Relaxed structures from a DFT study of Cu on Hf's site in HfO2 (P42/nmc)

They can include metastable forms and reference structures, such as a clean host or a free molecule. Learned potentials proposed many of the starting structures, and made any amorphous part.

A periodic cell (CuHf19O40, charge -3), relaxed in DD-RSH-CAM with forces of up to 0.11 eV/Å left:
60
Lattice="3.5764 7.1528 -5.2019 3.5764 7.1528 5.2019 7.1528 -3.5764 -5.2019" pbc="T T T"
O 9.795 2.441 -8.154
O 8.142 4.509 -7.51
Hf 6.323 4.488 -6.477
Hf 9.892 4.536 -6.436
O 6.442 2.677 -5.577
O 9.672 2.708 -5.576
O 6.298 6.297 -5.457
O 9.794 6.345 -5.506
O 13.491 9.771 -5.514
O 8.016 8.112 -4.982
O 8.079 0.854 -4.873
O 4.629 4.437 -4.879
O 8.023 4.536 -4.868
O 11.485 8.096 -4.901
Hf 8.055 -0.958 -3.897
Hf 4.352 2.681 -3.86
Hf 8.03 2.698 -3.918
Hf 4.456 6.263 -3.888
Hf 11.586 6.285 -3.924
Hf 8.005 6.364 -3.906
Hf 8.024 9.859 -3.884
Hf 11.604 9.854 -3.901
O 6.208 2.601 -2.957
O 9.854 2.74 -2.956
O 6.274 -0.725 -2.896
O 6.247 6.072 -2.91
O 9.782 6.071 -2.908
O 6.244 10.019 -2.905
O 9.841 10.048 -2.935
O 2.592 2.677 -2.802
O 4.307 8.003 -2.477
O 8.168 8.082 -2.486
O 4.413 0.944 -2.33
O 8.065 1.023 -2.262
O 4.418 4.376 -2.261
O 11.496 7.984 -2.311
O 8.071 11.7 -2.261
O 7.992 4.3 -2.243
Hf 6.246 0.993 -1.36
Hf 9.811 4.405 -1.355
Hf 2.665 0.91 -1.276
Hf 2.581 4.477 -1.28
Hf 6.204 4.573 -1.301
Cu 6.205 8.061 -1.279
Hf 6.273 11.55 -1.307
Hf 9.74 8.018 -1.244
O 2.65 2.672 -0.253
O 6.206 2.771 -0.306
O 9.874 6.21 -0.314
O 6.292 6.18 -0.109
O 6.224 9.95 -0.101
O 0.928 0.866 0.238
O 4.336 4.523 0.314
O 8.2 4.453 0.313
O 4.269 8.052 0.338
O 8.24 8.075 0.332
Hf 4.551 6.289 1.338
Hf 8.048 6.275 1.278
O 6.315 6.248 2.396
O 4.496 7.976 2.887

A periodic cell (CuHf19O40, charge -1), relaxed in DD-RSH-CAM:
60
Lattice="3.5764 7.1528 -5.2019 3.5764 7.1528 5.2019 7.1528 -3.5764 -5.2019" pbc="T T T"
O 9.863 2.619 -8.123
O 8.108 4.466 -7.539
Hf 6.358 4.414 -6.527
Hf 9.884 4.499 -6.41
O 9.681 2.625 -5.559
O 13.5 9.841 -5.512
O 6.328 2.707 -5.446
O 6.176 6.129 -5.422
O 9.798 6.342 -5.441
O 4.284 4.305 -4.981
O 11.632 8.073 -4.964
O 7.986 0.837 -4.928
O 8.083 4.493 -4.892
O 7.882 8.007 -4.851
Hf 8.116 2.626 -3.963
Hf 4.454 6.127 -3.97
Hf 8.025 -0.931 -3.857
Hf 11.548 6.248 -3.941
Hf 8.069 9.83 -3.938
Hf 11.625 9.793 -3.871
Hf 4.618 2.629 -3.784
Hf 8.031 6.243 -3.806
O 6.294 10.101 -3.024
O 9.874 2.665 -2.89
O 9.841 9.896 -2.861
O 6.22 -0.767 -2.849
O 6.379 2.729 -2.826
O 6.207 6.224 -2.836
O 9.83 6.264 -2.82
O 8.063 0.944 -2.34
O 4.503 4.426 -2.347
O 8.065 4.551 -2.279
O 8.071 8.074 -2.308
O 11.576 8.067 -2.344
O 4.427 8.204 -2.274
O 8.156 11.738 -2.34
O 4.47 1.117 -2.207
Cu 6.237 7.926 -1.686
Hf 2.659 4.461 -1.381
Hf 6.331 11.662 -1.413
Hf 6.317 0.929 -1.325
Hf 9.862 4.454 -1.338
Hf 2.695 0.803 -1.196
Hf 6.262 4.535 -1.232
Hf 9.783 8.007 -1.23
O 5.976 9.661 -0.55
O 2.672 2.686 -0.425
O 6.186 2.677 -0.236
O 9.852 6.171 -0.242
O 6.272 6.249 -0.126
O 0.996 0.85 0.348
O 8.042 4.412 0.277
O 4.452 4.501 0.257
O 4.127 7.995 0.425
O 8.285 8.05 0.391
Hf 8.058 6.221 1.247
Hf 4.617 6.257 1.326
O 6.249 9.932 2.013
O 6.372 6.352 2.419
O 4.523 8.083 2.926

A periodic cell (CuHf19O40, charge +1), relaxed in DD-RSH-CAM with forces of up to 0.21 eV/Å left:
60
Lattice="3.5764 7.1528 -5.2019 3.5764 7.1528 5.2019 7.1528 -3.5764 -5.2019" pbc="T T T"
O 10.021 2.937 -7.978
O 9.94 6.042 -7.995
O 8.018 4.503 -7.597
Hf 9.643 4.55 -6.41
O 6.618 2.706 -5.719
O 6.066 6.186 -5.724
O 9.77 2.735 -5.356
O 9.869 6.365 -5.358
O 13.542 9.755 -5.405
O 4.617 4.255 -5.088
O 8.062 0.894 -4.984
O 11.529 8.249 -5.014
O 8.111 4.605 -4.948
O 7.857 7.989 -4.911
O 4.694 8.049 -4.676
Hf 4.554 6.067 -4.119
Hf 7.946 2.767 -4.012
Hf 8.041 9.853 -3.997
Hf 8.068 -0.805 -3.913
Hf 4.271 2.615 -3.859
Hf 11.64 6.514 -3.943
Hf 8.124 6.309 -3.768
Hf 11.791 9.937 -3.79
O 9.843 9.969 -3.079
O 6.19 2.744 -2.974
O 6.219 6.117 -2.982
O 9.644 2.63 -2.773
O 9.934 6.224 -2.761
O 6.19 9.755 -2.765
O 2.555 2.518 -2.726
O 4.325 4.415 -2.507
O 7.898 11.605 -2.479
O 7.947 0.826 -2.383
O 8.023 4.499 -2.374
O 8.161 8.049 -2.368
O 11.723 8.149 -2.43
O 4.411 0.726 -2.341
Hf 6.14 4.44 -1.466
Cu 6.456 8.18 -1.521
Hf 9.727 11.561 -1.497
Hf 6.201 0.898 -1.328
Hf 9.75 4.384 -1.307
Hf 6.14 11.553 -1.329
Hf 2.629 0.956 -1.186
Hf 2.709 4.576 -1.235
Hf 9.874 7.983 -1.248
O 4.585 8.061 -0.996
O 5.886 2.672 -0.461
O 6.666 6.363 -0.509
O 2.742 2.806 -0.192
O 9.918 6.161 -0.216
O 6.172 9.975 -0.033
O 4.531 4.654 0.095
O 8.094 4.374 0.187
O 8.406 8.108 0.336
O 4.457 8.081 0.42
Hf 8.137 6.235 1.246
Hf 4.271 6.218 1.441
O 6.232 6.061 1.889
O 4.427 7.737 3
